Computed values

With HSE06, we obtain for a free-standing 2D crystal of Ga3Te2Se a calculated maximum gap around the Fermi energy of 2.441 eV and a calculated energy gap between occupied and unoccupied states of 2.441 eV. With r²SCAN, we obtain for the N_{O} defect (site 2 of 6) in Ga4SnSiO10 [Amm2, No. 38] (10% N) (remark: doubtful) a calculated maximum gap around the Fermi energy of 0.860 eV. With r²SCAN, we obtain for Sr substituting for Lu in LuH3O3 [P63] (1 in 4) a calculated maximum gap around the Fermi energy of 4.407 eV and a calculated energy gap between occupied and unoccupied states of 0.000 eV. With HSE06, we obtain for WMoS4 [P-6m2] a calculated maximum gap around the Fermi energy of 1.399 eV and a calculated energy gap between occupied and unoccupied states of 1.399 eV. Experiment gives WMoS4 (alloy, P63/mmc) a band gap of 1.4 eV (photoluminescence at ambient conditions). Calculations on beta-silicon nitride with PBE yield a calculated maximum gap around the Fermi energy of 4.309 eV and a calculated energy gap between occupied and unoccupied states of 4.309 eV. As measured, Si3N4 (amorphous) has a band gap of 5.0 eV (298 K). With PBEsol, we obtain for the Al_{Hf} defect (6-fold site) in Hf5SiN8 [F-43m, No. 216] (10% Al) (remark: doubtful: the moment doesn't fit the electron count, so bands are partly filled on this k-mesh) a calculated maximum gap around the Fermi energy of 1.145 eV and a calculated energy gap between occupied and unoccupied states of 0.000 eV. Calculations on Ge substituting for Ga in AlGaN2 [R-3m] (6.25% Ge) with LDA yield a calculated maximum gap around the Fermi energy of 1.491 eV and a calculated energy gap between occupied and unoccupied states of 0.000 eV. Calculations on the Al_{Ge} defect in a sheet of germanium monosulfide (GeS) (1 in 16) with r2SCAN+rVV10 yield a calculated maximum gap around the Fermi energy of 1.472 eV and a calculated energy gap between occupied and unoccupied states of 0.000 eV.